{"compound": "FeCo₂Ni", "space_group": "P6̄m2, hexagonal", "method": "r2SCAN", "D(E) averaged from about 0.2 eV below to about 0.2 eV above EF [states/eV per atom]": 0.780, "average Fermi velocity [10⁵ m/s]": 3.388, "spin polarization near the Fermi level [%]": -67.18, "largest local magnetic moment (spin contribution) [μB]": 2.702}
{"compound": "CaMgAsI", "space_group": "Pmm2, orthorhombic", "system": "(001) plane strained biaxially by +1.5%", "method": "MACE-MPA-0 (machine-learned potential)", "volume [Å³/atom]": 37}
{"compound": "W₂MoSi₆", "space_group": "C222, orthorhombic", "system": "(001) plane strained biaxially by +3%", "method": "PBEsol", "longest W bond length in the first coordination shell [angstrom]": 2.744, "strain perpendicular to the (001) plane [%]": -1.794}
{"compound": "ZrSiO₄", "space_group": "Cmmm, orthorhombic", "method": "rigid-ion Morse (force field)", "remark": "doubtful: it relaxed to a cell whose proportions differ from the given one's by over 8%; without LO-TO splitting", "highest optical phonon frequency at Γ [1/cm]": 978, "measured": "ZrSiO4 (zircon, tetragonal, I41/amd): highest zone-centre phonon = 1008 cm⁻¹ (Raman spectroscopy)"}
{"compound": "NbSe₂", "system": "2D slab", "method": "PBEsol", "D(E) averaged from about 0.2 eV below to about 0.2 eV above EF [states/eV per atom]": 0.887, "average in-plane Young's modulus of the sheet [N/m]": 83.10}
{"compound": "Cs₅RbCl₆", "space_group": "P3̄m1, trigonal", "method": "LDA", "remark": "doubtful: it includes the strain energy of another functional's geometry", "formation energy per atom [eV/atom]": -2.1}
{"compound": "Hf₂ZrMoN₄", "space_group": "P3m1, trigonal", "system": "P = 5 GPa", "method": "PBE", "D(E) averaged from about 0.2 eV below to about 0.2 eV above EF [states/eV per atom]": 0.382}
{"compound": "KSrNbSbO₆", "space_group": "F4̄3m, cubic", "method": "revTPSS", "remark": "doubtful: it includes the strain energy of another functional's geometry", "formation energy per atom [eV/atom]": -2.2}
{"compound": "SiSn", "space_group": "Cm", "system": "+2% biaxial strain in the (001) plane", "method": "PBEsol", "average in-plane stress (σxx + σyy)/2 (tensile > 0) [GPa]": 1.325}
{"compound": "cubic PbTiO3", "space_group": "Pm-3m", "system": "started as Pm-3m", "method": "r2SCAN", "average nearest-neighbor distance [angstrom]": 2.133, "a-axis length [angstrom]": 3.940, "shortest interatomic distance involving Pb [angstrom]": 2.786, "measured": "a = 3.964 Å (cubic perovskite, cubic phase)"}
{"compound": "In₂Hf₂O₇", "space_group": "C2/m, monoclinic", "system": "sheared by +2.25% between the [010] and [100] axes", "method": "PBE", "E(ε) − E(0) [meV per atom]": 0.825, "stress in shear [GPa]": 0.716}
{"compound": "LiBF₄", "space_group": "Cmcm, orthorhombic", "method": "PBEsol", "remark": "doubtful", "hole effective mass mh* harmonically averaged over directions [m_e]": 5.430}